Computed values

DFT (PBEsol) predicts that a neutral V_{Ge} center in ordered Sn0.25Ge0.125Si0.625 (Cmm2) (supercell size: 32 atoms) (remark: doubtful: the moment doesn't fit the electron count, so bands are partly filled on this k-mesh) has a calculated gap between filled and empty levels of 0.000 eV.

DFT (PBEsol) predicts that an I_{S} center (site 1 of 2) in ordered CuInS1.5Te0.5 (C2) (8.33% I substitution) has a calculated gap between filled and empty levels of 0.000 eV.

HSE06+D3(BJ) predicts that an In_{Te} center in hexagonal gallium(II) telluride (P6_3/mmc) (1 of 16 replaced) has a calculated gap between filled and empty levels of 0.000 eV and a calculated widest gap near the Fermi level of 0.334 eV. Experiment gives GaTe (P63/mmc) a smallest direct gap of 1.45 eV (film, optical transmission).

optB88-vdW gives AgMnO2 (C2/m) (remark: not the ground state; doubtful: the moment doesn't fit the electron count, so bands are partly filled on this k-mesh) a calculated gap between filled and empty levels of 0.000 eV.